{"compound": "Cd₂HgTe₃", "space_group": "P3m1", "method": "r²SCAN", "volume [Å³ per atom]": 35.4}
{"compound": "TiMo3Se2Te6", "space_group": "P3m1", "method": "r2SCAN+rVV10", "volume [Å³ per atom]": 24.9}
{"compound": "CsScSe₂", "space_group": "Immm", "system": "under 8 GPa pressure", "method": "HSE", "volume [Å³ per atom]": 28.6}
{"compound": "CuMn2O4", "space_group": "Fd-3m", "system": "spins parallel", "method": "SOGGA11", "volume [Å³ per atom]": 10.1, "lab value": "CuMn2O4 (Fd-3m): volume 10.25 Å³/atom (diffraction)"}